Computed values

| compound | space group | case | experiment | method | remark | theoretical VBM–CBM gap [eV] |
|---|---|---|---|---|---|---|
| tetragonal CdLi₂SiSe₄ | I4̄ | biaxially strained by -1.2% in the (001) plane | - | LDA | - | 2.39 |
| trigonal ZnHg₂S₂Se | P3m1 | -3% axial strain along [11̄00] at fixed cross-section | - | revPBE | - | 0.00 |
| orthorhombic GeHf₃O₈ | Immm | - | - | HSE06 | - | 3.93 |
| Janus SnSSe | P3m1 | biaxially strained by -2.4% in the (0001) plane | SnSSe (alloy, P-3m1): band gap 1.59 eV (nanostructure, diffuse reflectance) | r2SCAN+D3(BJ) | - | 0.94 |
| zinc-blende CdS | F4̄3m | biaxially strained by +3% in the (001) plane | unstrained CdS (sphalerite, F-43m): band gap 2.42 eV (298 K) | LDA | - | 0.97 |
| rhombohedral BiAlO3 | R3c | - | - | r2SCAN | - | 3.33 |
| TiSn3S4Se4 | C2/m | +2.4% uniaxial strain along [001] | - | PBEsol | doubtful: the gap is so narrow that the bands may be crossed or inverted | 0.06 |
| HfZr2N3 | P2/m | +0.75% biaxial strain in the (001) plane | - | PBEsol | - | 0.00 |
| trigonal ReWS₄ | P3̄m1 | - | - | optB88-vdW | - | 0.00 |
| α-Si₃N₄ | - | uniaxial strain ∥ [11̄00]: +0.5% | unstrained Si3N4 (P31c): optical gap 5.6 eV (powder, diffuse reflectance edge) | GFN1-xTB (tight binding) | - | 5.10 |
| monoclinic NbHf₃N₄ | C2/c | - | - | r2SCAN | - | 0.00 |
| trigonal TiHf₂Se₆ | P3̄m1 | keeping the Hf₂ZrSe₆ lattice | - | PBE | doubtful: so small a gap may close between the k-points | 0.03 |
| trigonal PbSi₇C₈ | P3m1 | - | - | RPBE | doubtful: the gap is so narrow that the bands may be crossed or inverted | 0.05 |
| hexagonal OsBC | P6̄m2 | - | - | RPBE | - | 0.00 |
| CdCl₂ | - | ultrathin sheet, +1.6% equibiaxial in-plane strain | - | HSE06 | - | 5.21 |
| cubic AlSb | F4̄3m | - | band gap 1.62 eV (300 K) | r2SCAN+SOC | - | 1.28 |
| trigonal SnPdNiAu | P3m1 | biaxially strained by +1.2% in the (112̄0) plane | - | PBE | - | 0.00 |
| InGaAlAs3 | P3m1 | - | - | PBE | - | 0.23 |
| rhombohedral SrGeO₃ | R32 | P = 20 GPa | SrGeO3 (cubic perovskite, Pm-3m) at ambient pressure: band gap 2.8 eV | HSE06@PBE | - | 3.55 |
| orthorhombic Li₂HOI | Pnma | - | - | HSE06@PBE | - | 5.43 |
| triclinic TiZnLi₂H₈ | P1̄ | - | - | PBE0 | - | 3.13 |
| diamond cubic Si | - | - | band gap 1.12 eV (diamond cubic, 300 K, absorptance spectroscopy with Tauc analysis) | HSE06 | - | 1.18 |
| hexagonal CoSe | P6₃/mmc | P = 2 GPa | - | PBEsol | - | 0.00 |
| monoclinic Zn₄Cd₂PbSnTe₈ | Pm | (010) in-plane biaxial strain of +2.4%, no out-of-plane cell relaxation | - | HSE06@PBE | - | 1.41 |
| monoclinic GaZnHgSb₂ | P2/m | P = 4 GPa | - | PBE+D3(BJ) | - | 0.00 |
| Al5GaP6 | P31m | - | - | LDA | - | 1.55 |
| MgGa2SiO6 | P-6m2 | at 4.5 GPa | - | rSCAN | - | 1.17 |
| triclinic AlGaIn₂P₄ | P1 | P1 configuration, 58% heteroatomic pairs | Al0.25Ga0.25In0.5P (alloy, F-43m): band gap 2.25 eV (disordered alloy, at direct-indirect crossover composition) | PBEsol | - | 1.21 |
| rhombohedral CsGeCl₃ | - | biaxially strained by -0.75% in the (0001) plane | - | GW (G0W0 from LDA) | - | 3.63 |
| trigonal ordered In₀.₂₅Ga₀.₇₅Te | P3m1 | - | - | HSE06@PBE | - | 0.65 |
| orthorhombic WO₃ | Cmcm | +3.6% axial strain along [001] at fixed cross-section | unstrained WO3 (phase not stated): band gap 2.7 eV (indirect, approximate) | PBE0@PBE | - | 3.28 |
| Cu2O | Pn-3m | +1.5% biaxial strain in the (001) plane, other dimensions held | unstrained Cu2O (Pn-3m): band gap 2.1 eV (298 K) | GW (G0W0 from PBE) | - | 1.28 |